Calculated properties

Crystal & Space group & Case & experimental value & Method & Remark & Result \\
\hline
WNi2 & Cmcm & - & - & r2SCAN meta-GGA & - & lowest optical phonon at the zone centre (negative if imaginary) 125.6 cm⁻¹ \\
GeSb$_2$SeTe$_3$ & #160 & - & - & vdW-DF2 & - & energy of formation -0.14 eV per atom \\
ε-ZrH2 & I4/mmm & - & - & DFT-LDA & - & density of states within about 0.4 eV of the Fermi level 0.218 states/eV per atom \\
AlBN2 & R3m & - & - & r2SCAN meta-GGA & - & lattice constant a 2.848 Å; lattice constant c 27.90 Å; density 3.347 g/cm³; mean distance to the nearest neighbour 1.653 Å; shortest distance from Al to its first shell of neighbours 1.799 Å; longest distance from Al to its first shell of neighbours 1.875 Å \\
CsRbO & F-43m & - & - & PET-MAD-S 1.6 (machine-learned potential) & without LO-TO splitting & top optical phonon 143 cm⁻¹ \\
ordered CdS$_{0.75}$Te$_{0.25}$ & #8 & -1% uniaxial strain parallel to [100] & - & HSE06 hybrid DFT & without LO-TO splitting & top optical phonon 280 cm⁻¹ \\
Sn2Sb2Te4Se & Cm & - & - & HSE06 hybrid DFT & - & calculated band gap 0.00 eV \\
Al$_2$GaSb$_3$ & #146 & - & - & DFT (PBEsol) & - & calculated smallest direct gap 0.435 eV \\
barium oxide (BaO) & #194 & - & BaO (Fm-3m): band gap = 3.95 eV & EV93 & - & calculated band gap 2.84 eV \\
CuPt-ordered GaP$_{0.5}$As$_{0.5}$ & - & (0001) in-plane biaxial strain of -0.5% & - & r2SCAN meta-GGA & - & volume 21.3 Å³ per atom \\
AuCd$_5$ & #189 & lattice fixed to that of AuAg$_5$ & - & DFT (PBEsol) & - & resistivity at 300 K 3.9 μΩ cm \\
ordered ZnS$_{0.6}$Te$_{0.4}$ & #5 & - & - & DFT (PBEsol) & - & bulk modulus 65 GPa \\
K2CdSnS4 & I-42m & at 4.5 GPa & - & r2SCAN meta-GGA & - & lowest optical phonon at the zone centre (negative if imaginary) 71.96 cm⁻¹; mean electronic relative permittivity 4.958; long-wavelength refractive index (mean over directions) 2.227; birefringence (extraordinary less ordinary index) 0.272 \\
Mg3Zn2Se5 & R-3m & - & - & DFT-LDA & - & energy of formation -0.96 eV per atom \\
ordered W$_{0.5}$Mo$_{0.5}$S$_2$ & #187 & - & - & BEEF-vdW & - & volume 19.5 Å³ per atom \\
Bi$_3$SbSe$_2$Te$_4$ & #160 & - & - & GFN1-xTB (tight binding) & - & volume 28.6 Å³ per atom \\
YCrF6 & R-3 & -4.5% biaxial strain in the (0001) plane, other dimensions held & - & PBEsol+DMFT & - & largest lasting moment of a d shell in the paramagnet 2.934 μB; largest instantaneous moment of a d shell 3.018 μB \\
AlCuMg & #74 & under 10 GPa & - & r²SCAN+D3(BJ)-ATM & - & density of states within about 0.2 eV of the Fermi level 0.189 states/eV per atom \\
Ga4N3As & Cm & - & - & DFT-LDA & - & volume 13.6 Å³ per atom \\
Sc3AgAl2 & P4/mmm & - & - & DFT (PBEsol) & without LO-TO splitting & top optical phonon 289 cm⁻¹ \\
ordered Ga$_{0.25}$Al$_{0.75}$As$_{0.5}$P$_{0.25}$Sb$_{0.25}$ & #8 & - & - & HSE06 hybrid DFT & - & calculated band gap 1.22 eV \\
Ba$_2$O$_6$PbTi & #38 & - & - & AM05 & - & hole mass (harmonic mean over directions) 1.276 m_e \\
ordered Zr$_{0.5}$Ti$_{2.5}$GaN & #38 & - & - & DFT (PBEsol) & - & density of states within about 0.2 eV of the Fermi level 0.607 states/eV per atom; shear modulus (Hill average) 109.2 GPa; Young's modulus (Hill average) 267.6 GPa; Poisson's ratio (Hill average) 0.226; longitudinal speed of sound in a polycrystal 7.183 km/s; transverse speed of sound in a polycrystal 4.276 km/s \\
Ca$_2$RuZn$_6$ & #164 & - & - & HSE06 hybrid DFT & - & density of states within about 0.2 eV of the Fermi level 0.338 states/eV per atom \\